Formula; Space group; System; observed; Theory; Calculated band gap [eV]
layered hexagonal AlN; P63/mmc; -1.2% uniaxial strain along [0001]; unstrained AlN (adamantine, P63mc): band gap 6.2 eV (300 K); GW (G0W0@PBE); 4.85
Ge8SSe7; Cm; +1.6% biaxial strain in the (001) plane; -; optB88-vdW; 0.99
CsBrF₆; R-3; uniaxial strain ∥ [0001]: -0.75%; -; GW (G0W0@PBEsol); 7.08
GeS₂; P4₂/nmc; -4.5% biaxial (001) strain at constant perpendicular cell length; unstrained GeS2 (phase not stated): band gap 3.4 eV; LDA; 1.16
zinc-blende ZnS; F-43m; +1% biaxial strain in the (111) plane; unstrained ZnS (zincblende, F-43m): band gap 3.7 eV (300 K); PBE0@PBE; 3.93
Ti₃VO₈ (titanium vanadium oxide); Cm; biaxially strained by -1% in the (001) plane; -; PBE; 0.33
Sc2O3; R3m; +1% uniaxial strain along [1-100], other dimensions held; unstrained Sc2O3 (Ia-3): band gap 5.7 eV; GLLB-SC; 5.92
Ga₂AlN₃ (gallium aluminum nitride); P3m1; +4.5% biaxial (0001) strain at constant perpendicular cell length; Ga2AlN3 (alloy, P63mc): band gap 4.09 eV (film, photoluminescence peak); GW (G0W0@PBE); 2.75
BaNi₂GeSn; I4mm; -; -; AM05; 0.00
cuprite (Cu₂O); -; uniaxial strain ∥ [111]: -1.5%; unstrained Cu2O (cuprite, Pn-3m): band gap 2.06 eV; PBEsol; 0.52
Ti3GeO8; Cmmm; -1.2% biaxial strain in the (010) plane; -; GFN1-xTB (tight binding); 1.76
antifluorite Na₂Se; -; -; -; HSE06; 3.20
Ti2Sn2WSe10; -; sheet; -; LDA; 0.00
MgInAlO₄ (magnesium indium aluminum oxide); R3m; uniaxial strain ∥ [0001]: +1%; -; WC; 2.49
BaGeCO; P3m1; -; -; PW91; 0.37
MoS₂ (molybdenum sulfide); -; two-dimensional structure, at the lattice parameters of MoSe₂; -; HSE03; 1.27